First-principles data

| Compound | Space group | System | Theory | Remark | εs | experiment |
|---|---|---|---|---|---|---|
| NaBeAs | P63/mmc | - | DFT (r2SCAN) | - | 10.9 | - |
| AlNbO4 | No. 119 | initial space group I-4m2 | DFT (r2SCAN) | - | 21.8 | AlNbO4 (C2/m): static permittivity 12 (ceramic, at microwave frequency) |
| ZnAlNO | No. 29 | - | DFT (r2SCAN) | - | 8.7 | - |
| Ge4S5O3 | P1 | - | DFT (r2SCAN) | - | 7.9 | - |
| CdAl2SeTe3 | P1 | +1.5% uniaxial strain along [010] | DFT (PBEsol) | - | 10.6 | - |
| HfZr2TiO8 | No. 111 | (100)-plane biaxial strain: +0.5% | DFT (r2SCAN) | - | 29.8 | - |
| GaAlWO6 | No. 163 | - | r²SCAN+D3(BJ) | - | 30.1 | - |
| Sr2AlNbO6 | Fm-3m | - | DFT (r2SCAN) | - | 25.6 | static permittivity 18.7 (polycrystal, 90 K, capacitance bridge) |
| LuNbS4 | No. 13 | - | DFT (PBEsol) | doubtful | 30.7 | - |
| Bi2TlO4F | No. 12 | - | DFT (r2SCAN) | - | 39.4 | - |
| PbSiO3 | Pm-3m | - | DFT-LDA | - | 54.5 | - |
| Ca2In4S7O | No. 160 | - | DFT (PBEsol) | doubtful | 13.8 | - |